Task: estimate the DFT-PBE result for an Al₂Cu(110) slab (Immm) (slab thickness = 9.0 Å).
Answer: work function 4.03 eV

Task: estimate the DFT-PBEsol result for neutral antisite Se on the Sb sublattice (3-fold site) in a sheet of Bi₂Sb₂Se₃Te₃ (simulation box of 20 atoms) (remark: doubtful).
Answer: work function 5.32 eV

Task: estimate the DFT-PBE result for a B1 zirconium nitride(110) slab (slab thickness = 9.7 Å).
Answer: work function 2.64 eV
As measured, ZrN (Fm-3m) has a work function of 3.9 eV.

Q: What does DFT (r2SCAN) give for a (0001) film of Pb (about 15 Å thick, with Sn for the outermost Pb)?
A: The work function is 4.03 eV.

Task: estimate the DFT-PBEsol result for a FeNiSi₂Y(100) slab (I-4m2) (slab thickness = 7.7 Å) (remark: doubtful).
Answer: work function 4.26 eV

Q: What does DFT (LDA) give for a BFeNi(110) slab (Fmmm) (slab thickness = 5.3 Å)?
A: The work function is 4.64 eV.

Task: estimate the vdW-DF-cx result for a Sm-type lithium(11-20) slab (slab thickness = 6.1 Å).
Answer: work function 2.30 eV
In the lab, Li (Im-3m) shows a work function of 2.9 eV.

Q: What does DFT-PBE give for a Ga₄In(100) slab (P4/nbm) (slab thickness = 11.4 Å)?
A: The work function is 3.96 eV.